{"compound": "Ir2InGe", "space_group": "P4/mmm", "method": "AM05", "volume [Å³/atom]": 15.3}
{"compound": "Ta2NbWRu2", "space_group": "Cmmm", "system": "at a pressure of 20 GPa", "method": "DFT-PBEsol", "volume [Å³/atom]": 14.8}
{"compound": "Zn4O3S", "space_group": "I-42m", "system": "at a pressure of 12 GPa", "method": "vdW-DF-cx", "volume [Å³/atom]": 12.5}
{"compound": "ordered Ga0.5Al0.5P0.5As0.5", "space_group": "R3m", "system": "-3% uniaxial strain parallel to [0001]", "method": "DFT (LDA)", "volume [Å³/atom]": 20.7}
{"compound": "ordered RbHg0.5Zn0.5F3", "space_group": "Fm-3m", "method": "DFT-r2SCAN", "volume [Å³/atom]": 16.1}
{"compound": "AgLaRu2Ge2", "space_group": "P4mm", "method": "rev-vdW-DF2", "volume [Å³/atom]": 19.4}
{"compound": "ZnPt2In", "space_group": "Pmm2", "system": "biaxially strained by +1% in the (010) plane", "method": "HSE12", "volume [Å³/atom]": 16.2}
{"compound": "Y2CoRu3P4", "space_group": "C222", "method": "DFT-r2SCAN", "volume [Å³/atom]": 15.1}
{"compound": "aluminum monotelluride (AlTe)", "space_group": "P-3m1", "method": "DFT (LDA)", "volume [Å³/atom]": 29.8}
{"compound": "In2Si2TeS5", "space_group": "Cm", "method": "BEEF-vdW", "volume [Å³/atom]": 25.7}
{"compound": "ordered Ba0.5Ca0.5WS4", "space_group": "I-4", "method": "DFT-PBEsol", "volume [Å³/atom]": 25.4}
{"compound": "VCu", "space_group": "P4/mmm", "method": "MS2", "remark": "doubtful: it relaxed to a cell whose proportions differ from the given one's by over 8%", "volume [Å³/atom]": 12.3}
{"compound": "Sr2Ru", "space_group": "Fm-3m", "method": "PET-OMat-S (machine-learned potential)", "volume [Å³/atom]": 32.3}
{"compound": "Ti3Ta2NbCu3Ru3", "space_group": "Cmm2", "method": "DFT-r2SCAN", "volume [Å³/atom]": 14.8}
{"compound": "Ba2SeF2", "space_group": "I4/mmm", "method": "PET-MAD-S 1.6+D3(BJ) (machine-learned potential)", "volume [Å³/atom]": 24.1}
{"compound": "Ti2Cr", "space_group": "Cmcm", "system": "-1.2% uniaxial strain parallel to [010]", "method": "PET-MAD-S 1.6 (machine-learned potential)", "volume [Å³/atom]": 15.0}
{"compound": "AgGa4AlTe8", "space_group": "P-42m", "method": "r²SCAN+SOC", "volume [Å³/atom]": 31.6}
{"compound": "8H-zinc sulfide", "method": "r²SCAN+D3(BJ)", "volume [Å³/atom]": 19.3, "experiment": "volume 19.71 Å³/atom (8-layer polytype, diffraction)"}
{"compound": "MgInGa4S8", "space_group": "F-43m", "system": "-3% uniaxial strain parallel to [111]", "method": "DFT-PBEsol", "volume [Å³/atom]": 19.6}
{"compound": "BeCdSn2SbAs3", "space_group": "Cm", "method": "r²SCAN+D3(BJ)", "volume [Å³/atom]": 26.1}
{"compound": "Ga3AlBP5", "space_group": "R3m", "system": "-1.5% uniaxial strain parallel to [11-20]", "method": "DFT-PBEsol", "volume [Å³/atom]": 18.3}
{"compound": "SrBi2ZrO6", "space_group": "R3", "system": "at a pressure of 4 GPa", "method": "DFT-r2SCAN", "volume [Å³/atom]": 15.1}
{"compound": "NiAgAl", "space_group": "Cmcm", "method": "DFT-HSE06", "remark": "doubtful: it relaxed to a cell whose proportions differ from the given one's by over 8%", "volume [Å³/atom]": 14.5}
{"compound": "ZrMo2N", "space_group": "P4/nmm", "method": "DFT-r2SCAN", "volume [Å³/atom]": 14.0}